First-principles data

DFT-HSE06 gives MgSiO3 post-perovskite [Cmcm] (-1% uniaxial strain along [010]) a calculated band gap E$_g$ of 7.12 eV. Experimentally, unstrained MgSiO3 (enstatite, Pbca) has a band gap of 8.8 eV (300 K, normal-incidence specular reflectance).
DFT-HSE06 predicts that AgAl6 [C2/m] has a bulk modulus B$_0$ of 85 GPa.
DFT-HSE06 gives tetragonal Au1 Ga1 Se2 [P4$_2$/m, tetragonal] (-1% biaxial strain in the (110) plane) a cell volume per atom of 33.9 Å³/atom.
BEEF-vdW gives cubic Ta1 Ti1 W2 [F-43m, cubic] a lowest optical-branch frequency at the BZ center (negative for an imaginary mode) of 142.8 1/cm.
DFT-r2SCAN predicts that Y3ZrTi2N6 [C2/m] has a mean interatomic distance between titanium and its 6 nearest neighbouring atoms of 2.208 Å and a mean interatomic distance between zirconium and its 6 nearest neighbouring atoms of 2.255 Å.
r2SCAN+D3(BJ) gives monoclinic Hf2 S4 Se2 Ti1 [Cm, monoclinic] a crystallographic density D$_x$ of 5.720 g/cm³, an average nearest-neighbour interatomic distance of 2.490 Å, a lattice constant a of 6.231 Å, a length of lattice vector b of 10.81 Å, a lattice parameter c of 5.955 Å and an interaxial angle β in the conventional cell of 90.38 °.
rev-vdW-DF2 gives Cd3HgSe2Te2 [P3m1] a G$_H$ of 11.34 GPa, a Hill-averaged Young's modulus of 31.06 GPa, a c$_{11}$ of 55.82 GPa, a c$_{12}$ of 34.44 GPa, a c$_{13}$ of 27.89 GPa and a c$_{33}$ of 66.36 GPa.
DFT (LDA) predicts that triclinic F4 Mo1 N2 [P-1, triclinic] has a magnetization M of 0.29 Bohr magnetons per atom.
SCAN+rVV10 predicts that orthorhombic Ag$_3$Sn (-2% biaxial strain in the (001) plane) has a cell volume per atom of 18.0 Å³/atom. In the lab, unstrained Ag3Sn (Pmmn) shows a volume of 18.49 Å³/atom (diffraction).
HSE06+D3(BJ) predicts that delta-GaSe [P6$_3$mc, hexagonal] (+2% uniaxial strain along [1-100]) has a calculated band gap E$_g$ of 1.66 eV. As measured, GaSe (P63mc) has a band gap of 2.3 eV (film, 3 layers, 77 K, scanning tunnelling spectroscopy).
DFT-PBEsol predicts that Cd3Zn4Se7 [R3m] has a θ$_D$ from the mean sound velocity of 223.9 K.
DFT-HSE06 predicts that tetragonal P2 Sc1 Ta1 [I4$_1$/amd, tetragonal] has a near-Fermi-level density of states (DOS, window half-width ≈ 0.2 eV) of 0.382 states/eV per atom.